First-principles data

DFT-LDA gives KAsCO (space group R3m) an energy of formation of -0.5 eV/atom.

SevenNet-l3i5 (machine-learned potential) gives BaMgAs (space group I4/mmm) a volume of 33 Å³/atom.

HSE06@PBE predicts that Rb3TaNb2O9 (space group Cm) has a computed smallest direct gap of 4.355 eV.

MACE-MPA-0 (machine-learned potential) predicts that LaPdBiSb (space group P4/nmm) has a lowest optical phonon at the zone centre (negative if imaginary) of 14.73 cm⁻¹.

GGA-PBEsol predicts that Co3NiSi8 (space group Cmmm) (at 5 GPa) has a volume of 12 Å³/atom.

PET-OMat-S (machine-learned potential) predicts that Lu6ZnInC2 (space group P4/mmm) has a volume of 22 Å³/atom.

r²SCAN predicts that RbO3Br (space group R3m) has a mean electron mass of 0.74 m_e.

DFT-LDA predicts that Mo2Rh (space group Fm-3m) has a density of states within about 0.2 eV of the Fermi level of 1.178 states/eV per atom and a mean Fermi velocity of 3.549 10⁵ m/s.

WC gives AlNbO4 (space group P-4m2) (remark: doubtful) a hole mass (harmonic mean over directions) of 1.032 m_e.

SCAN predicts that TaNb2VC2 (space group Cm) (+1.2% uniaxial strain along [100]) has a density of states within about 0.2 eV of the Fermi level of 0.316 states/eV per atom.

PBE+D3 gives wurtzite GaSb (space group P6_3mc) (+1.2% uniaxial strain along [11-20]) (remark: without LO-TO splitting) a top optical phonon of 228 cm-1. Experiment gives unstrained GaSb (zinc blende, F-43m) a highest zone-centre phonon of 225.6 cm⁻¹ (Raman scattering).

GGA-PBEsol gives antiperovskite Y3TlC (space group Pm-3m) a volume of 23 Å³/atom.

rev-vdW-DF2 predicts that Si2SeCTe5 (space group P3m1) (at 1 GPa) has a change in volume of -2.308 %.

GGA-PBE gives Cs2CdHgF6 (space group Fm-3m) a shear modulus (Hill average) of 18.41 GPa, a Young's modulus (Hill average) of 49.35 GPa, an elastic constant C11 of 80.80 GPa, an elastic constant C12 of 36.75 GPa and an elastic constant C44 of 16.33 GPa.

GGA-PBEsol gives BAl2Sb3 (space group P3m1) (remark: doubtful) a density of states within about 0.2 eV of the Fermi level of 0.035 states/eV per atom.

PET-OMAD-S (machine-learned potential) gives Ti3Pb (space group P6_3/mmc) a volume of 18 Å³/atom.

GGA-PBE predicts that a sheet of PtAsF (+1.5% uniaxial strain in its plane, at right angles to a shortest lattice vector) (remark: doubtful) has an electron affinity of 4.1 eV.

r²SCAN predicts that Al4Zr2C5 (space group R-3m) (+1.5% biaxial strain in the (0001) plane) has a density of states within about 0.4 eV of the Fermi level of 0.151 states/eV per atom, an energy relative to the unstrained cell of 7.788 meV/atom and a mean in-plane stress, positive in tension of 6.797 GPa.

PBE+SOC gives NaLiTe (space group P4/nmm) (remark: without LO-TO splitting) a top optical phonon of 348 cm-1.

PBE+D3(BJ) predicts that NbHfS4 (space group P2/m) (at 1 GPa) has a lattice constant a of 5.649 Å, a lattice constant b of 3.426 Å, a lattice constant c of 5.969 Å, a density of 5.745 g/cm³, a mean distance to the nearest neighbour of 2.479 Å and a mean distance from the Hf site to its 6 nearest neighbours of 2.515 Å.

GGA-PBEsol gives Mg3PAs (space group Pmm2) (+1% biaxial strain in the (001) plane) a longest distance from P to its first shell of neighbours of 2.654 Å and a strain normal to the (001) plane of -0.569 %.

GGA-PBEsol predicts that Ti3Ni3Al2 (space group Pm) (+1% biaxial strain in the (001) plane) has a volume of 13 Å³/atom.

GGA-PBE predicts that Mn3ZnN (space group Pm-3m) (-3% biaxial strain in the (001) plane, other dimensions held) has a computed band gap of 0.0 eV.

PBE+D3(BJ) gives NbPtTe4 (space group P2/m) a volume of 26 Å³/atom.

SevenNet-l3i5 (machine-learned potential) gives EuRhPdAl9 (space group P-6m2) a bulk modulus of 80 GPa.

r²SCAN+D3(BJ) predicts that a two-dimensional structure of ordered In0.5Ga0.5Se has a computed smallest direct gap of 2.231 eV.

r²SCAN gives TaGe2Sb (space group R3m) (+2% biaxial strain in the (0001) plane) a density of states within about 0.2 eV of the Fermi level of 0.529 states/eV per atom, a mean Fermi velocity of 3.515 10⁵ m/s, an energy relative to the unstrained cell of 6.757 meV/atom and a mean in-plane stress, positive in tension of 2.579 GPa.

PET-OMat-S (machine-learned potential) predicts that V (space group Im-3m) has a bulk modulus of 166 GPa. Measurements on V (Im-3m) find a bulk modulus of 161.9 GPa (bcc).

mBJ predicts that NaCrO2 (space group C2/m) (+3% biaxial strain in the (001) plane, other dimensions held) has a computed band gap of 3.6 eV.

GGA-PBEsol gives CeLaCo2Si2 (space group P4mm) (-0.5% biaxial strain in the (001) plane) a volume of 18 Å³/atom.

GGA-PBEsol gives PdS (space group P6_3mc) (remark: doubtful: it includes the strain energy of another functional's geometry) an energy relative to the P42/m structure of 300.3 meV/atom.

r²SCAN gives MnS (space group R-3m) a volume of 17 Å³/atom. As measured, MnS (F-43m) has a volume of 21.95 Å³/atom (diffraction).